Experimentally, bulk InN (P63mc) has a band gap of 0.7 eV (photoluminescence). Calculations on the (001) B1 indium mononitride surface (slab thickness = 18.6 Å) with optB88-vdW yield a calculated band gap of 0.00 eV.
With r2SCAN, we obtain for Sr2SeS [P4/mmm] a density of 4.055 g/cm3, an average nearest-neighbour interatomic distance of 3.083 angstrom, a mean separation ⟨d⟩ between selenium and its 6 closest neighbors of 3.083 angstrom and a mean separation ⟨d⟩ between sulfur and its 6 closest neighbors of 3.083 angstrom.